Calculated properties

TiInO₃ (R3c) / DFT-PBEsol / lattice parameter a 5.449 Å / lattice parameter c 13.18 Å / density 6.194 g/cc / average nearest-neighbor distance ⟨d_NN⟩ 2.001 Å
LaZrFe4Si4 (C2/m) / DFT-PBE / lattice parameter a 10.26 Å / cell parameter along the b axis 3.962 Å / lattice parameter c 7.942 Å / density 6.297 g/cc / average nearest-neighbor distance ⟨d_NN⟩ 2.397 Å / β (conventional cell) 112.4 deg
Pb2FeBiO6 (Fm-3m), at 2.5 GPa / DFT-PBEsol (remark: not the ground state) / lattice parameter a 8.087 Å / density 9.738 g/cc / average nearest-neighbor distance ⟨d_NN⟩ 2.087 Å / shortest Bi nearest-neighbour distance 2.193 Å / distance from bismuth to the furthest atom in its first coordination sphere 2.193 Å / volumetric strain -1.828 %
Ba₂CrSO₆ (I4/mmm) / PBE+U / lattice parameter a 5.492 Å / lattice parameter c 8.413 Å
Sr₃Fe₂O₅ (Immm), -0.5% biaxial strain in the (001) plane / DFT-PBEsol / lattice parameter a 3.529 Å / cell parameter along the b axis 3.766 Å / lattice parameter c 20.08 Å / density 5.657 g/cc / average nearest-neighbor distance ⟨d_NN⟩ 2.087 Å / shortest Fe nearest-neighbour distance 1.883 Å; vs expt.: Sr3Fe2O5 (Immm): a = 3.517, b = 3.954, c = 20.917 Å (synchrotron powder X-ray diffraction, on the paper's own axes)
ZnSnO₂ (Pm) / DFT-r2SCAN / lattice parameter a 4.831 Å / cell parameter along the b axis 3.407 Å / lattice parameter c 11.02 Å / density 5.938 g/cc / average nearest-neighbor distance ⟨d_NN⟩ 2.056 Å / β (conventional cell) 91.71 deg
BaAl₂B₂O₇ (R32), +1.5% biaxial strain in the (0001) plane / DFT-PBEsol / lattice parameter a 5.092 Å / lattice parameter c 24.10 Å / density 2.991 g/cc / average nearest-neighbor distance ⟨d_NN⟩ 1.571 Å / shortest O nearest-neighbour distance 1.380 Å / distance from oxygen to the furthest atom in its first coordination sphere 1.686 Å; vs expt.: unstrained BaAl2B2O7 (R32): a = 5.001, c = 24.378 Å
VMo₃Ge₄Si₄ (Imm2), +1.2% biaxial strain in the (001) plane / DFT-PBE / lattice parameter a 4.666 Å / cell parameter along the b axis 9.334 Å / lattice parameter c 8.045 Å / density 7.029 g/cc / average nearest-neighbor distance ⟨d_NN⟩ 2.628 Å / shortest Si nearest-neighbour distance 2.598 Å
HfTi₂VS₈ (Pmmm), -2% biaxial strain in the (100) plane / DFT-PBE / lattice parameter a 3.535 Å / cell parameter along the b axis 8.195 Å / lattice parameter c 8.237 Å / density 4.048 g/cc / average nearest-neighbor distance ⟨d_NN⟩ 2.392 Å / shortest Ti nearest-neighbour distance 2.364 Å
NaMn₅O₈ (Pmna) / PBE+U / lattice parameter a 6.152 Å / cell parameter along the b axis 6.239 Å / lattice parameter c 8.408 Å
ScAlN₂ (C2/m), -0.8% biaxial strain in the (010) plane / DFT-PBE / lattice parameter a 15.72 Å / cell parameter along the b axis 3.061 Å / lattice parameter c 5.276 Å / density 4.148 g/cc / average nearest-neighbor distance ⟨d_NN⟩ 2.113 Å / shortest N nearest-neighbour distance 2.058 Å
GdZnTl (P63/mmc), -0.8% biaxial strain in the (0001) plane / DFT-PBEsol / lattice parameter a 4.640 Å / lattice parameter c 7.210 Å / density 10.55 g/cc / average nearest-neighbor distance ⟨d_NN⟩ 2.862 Å / shortest Tl nearest-neighbour distance 2.679 Å / distance from thallium to the furthest atom in its first coordination sphere 2.679 Å
MgAl₂SiO₆ (P6̄m2), at 3 GPa / DFT-PBE / lattice parameter a 3.107 Å / lattice parameter c 11.47 Å / density 3.503 g/cc / average nearest-neighbor distance ⟨d_NN⟩ 1.793 Å / ⟨d⟩ from the Al site to its 3 NNs 1.877 Å
zinc metasilicate (ZnSiO₃) (C2/m), +1% uniaxial strain along [010] / DFT-PBE / lattice parameter a 12.23 Å / cell parameter along the b axis 2.880 Å / lattice parameter c 5.822 Å / density 4.763 g/cc / average nearest-neighbor distance ⟨d_NN⟩ 1.774 Å / shortest Si nearest-neighbour distance 1.664 Å; vs expt.: unstrained ZnSiO3 (amorphous): density = 3.86 g/cm³ (glass)
RuCoNiSi₆ (P3m1), at 20 GPa / DFT-PBE / lattice parameter a 3.731 Å / lattice parameter c 9.367 Å / density 5.695 g/cc / average nearest-neighbor distance ⟨d_NN⟩ 2.264 Å / shortest Si nearest-neighbour distance 2.215 Å / distance from silicon to the furthest atom in its first coordination sphere 2.879 Å
Ca2MnNbO6 (P21/c) / PBE+U / lattice parameter a 5.537 Å / cell parameter along the b axis 5.717 Å / lattice parameter c 9.395 Å / β (conventional cell) 125.6 deg
Ag₂Cd (Immm), -1.2% biaxial strain in the (001) plane / DFT-PBE / lattice parameter a 3.011 Å / cell parameter along the b axis 4.092 Å / lattice parameter c 9.095 Å / density 9.725 g/cc / average nearest-neighbor distance ⟨d_NN⟩ 2.951 Å / shortest Cd nearest-neighbour distance 2.965 Å
MgIn (P4/mmm), -1% biaxial strain in the (110) plane / DFT-PBE / lattice parameter a 3.257 Å / lattice parameter c 4.387 Å / density 4.965 g/cc / average nearest-neighbor distance ⟨d_NN⟩ 3.165 Å / shortest Mg nearest-neighbour distance 3.165 Å / distance from magnesium to the furthest atom in its first coordination sphere 3.257 Å; vs expt.: unstrained MgIn (P4/mmm): a = 3.239, c = 4.392 Å (diffraction)
LiNbO3-type zinc metagermanate (R3c) / DFT-PBEsol / lattice parameter a 5.035 Å / lattice parameter c 13.09 Å / density 6.448 g/cc / average nearest-neighbor distance ⟨d_NN⟩ 1.900 Å / shortest O nearest-neighbour distance 1.880 Å / distance from oxygen to the furthest atom in its first coordination sphere 1.977 Å
GaAlO₃ (R3̄) / DFT-PBE / lattice parameter a 4.932 Å / lattice parameter c 13.41 Å / density 5.104 g/cc / average nearest-neighbor distance ⟨d_NN⟩ 1.899 Å
Zn₈S₂Se₃Te₃ (Pm), -4.5% biaxial strain in the (001) plane / DFT-PBE / lattice parameter a 6.816 Å / cell parameter along the b axis 3.939 Å / lattice parameter c 13.87 Å / density 5.381 g/cc / average nearest-neighbor distance ⟨d_NN⟩ 2.430 Å / shortest S nearest-neighbour distance 2.329 Å
Sc₂Ga₃AlN₆ (P3m1) / DFT-PBEsol / lattice parameter a 3.045 Å / lattice parameter c 14.70 Å / density 5.768 g/cc / average nearest-neighbor distance ⟨d_NN⟩ 2.124 Å
HfV₃O₈ (Pmmm), +3% biaxial strain in the (001) plane / DFT-PBEsol / lattice parameter a 3.046 Å / cell parameter along the b axis 6.726 Å / lattice parameter c 6.464 Å / density 5.758 g/cc / average nearest-neighbor distance ⟨d_NN⟩ 1.970 Å / shortest V nearest-neighbour distance 1.922 Å
SrBaHf₂O₆ (P4/mmm), -1% uniaxial strain along [110] / DFT (LDA) / lattice parameter a 4.078 Å / lattice parameter c 8.189 Å / density 8.265 g/cc / average nearest-neighbor distance ⟨d_NN⟩ 2.202 Å / shortest Sr nearest-neighbour distance 2.855 Å / distance from strontium to the furthest atom in its first coordination sphere 2.904 Å
YSc₄N₅ (C2/m), -2% biaxial strain in the (001) plane / DFT-r2SCAN / lattice parameter a 10.56 Å / cell parameter along the b axis 3.180 Å / lattice parameter c 7.992 Å / density 4.780 g/cc / average nearest-neighbor distance ⟨d_NN⟩ 2.224 Å / shortest N nearest-neighbour distance 2.196 Å
bcc molybdenum / DFT-PBE / lattice parameter a 3.162 Å / density 10.08 g/cc / average nearest-neighbor distance ⟨d_NN⟩ 2.738 Å; vs expt.: a = 3.147 Å (body-centred cubic), density = 10.2 g/cm³ (cubic)
Pd2GeSi (Pmn21), -1% biaxial strain in the (010) plane / DFT-PBEsol / lattice parameter a 3.399 Å / cell parameter along the b axis 5.797 Å / lattice parameter c 6.110 Å / density 8.649 g/cc / average nearest-neighbor distance ⟨d_NN⟩ 2.469 Å / shortest Si nearest-neighbour distance 2.426 Å
Ge2CO6 (C2), -0.8% biaxial strain in the (001) plane / DFT-PBEsol / lattice parameter a 7.628 Å / cell parameter along the b axis 4.901 Å / lattice parameter c 5.312 Å / density 4.236 g/cc / average nearest-neighbor distance ⟨d_NN⟩ 1.548 Å / shortest C nearest-neighbour distance 1.395 Å
Ba₂ZnBiSb (Ima2) / DFT-PBE / lattice parameter a 7.135 Å / cell parameter along the b axis 14.43 Å / lattice parameter c 7.341 Å / density 5.894 g/cc / average nearest-neighbor distance ⟨d_NN⟩ 3.070 Å / shortest Bi nearest-neighbour distance 2.887 Å
La₂MnAlO₆ (P4/mmm), at 4 GPa / DFT-PBE / lattice parameter a 3.838 Å / lattice parameter c 7.616 Å / density 6.744 g/cc / average nearest-neighbor distance ⟨d_NN⟩ 2.059 Å / shortest Al nearest-neighbour distance 1.864 Å / distance from aluminum to the furthest atom in its first coordination sphere 1.919 Å
W₃ReS₈ (P6̄m2), at 1.5 GPa / rVV10 / lattice parameter a 3.206 Å / lattice parameter c 24.32 Å / density 7.627 g/cc / average nearest-neighbor distance ⟨d_NN⟩ 2.432 Å
CoFe (Cmmm), +1.5% uniaxial strain along [001] / DFT-PBEsol / lattice parameter a 2.762 Å / cell parameter along the b axis 4.001 Å / lattice parameter c 4.016 Å / density 8.588 g/cc / average nearest-neighbor distance ⟨d_NN⟩ 2.431 Å / shortest Fe nearest-neighbour distance 2.431 Å; vs expt.: unstrained CoFe (phase not stated): density = 8.3 g/cm³ (Permendur, nominal 50% Co)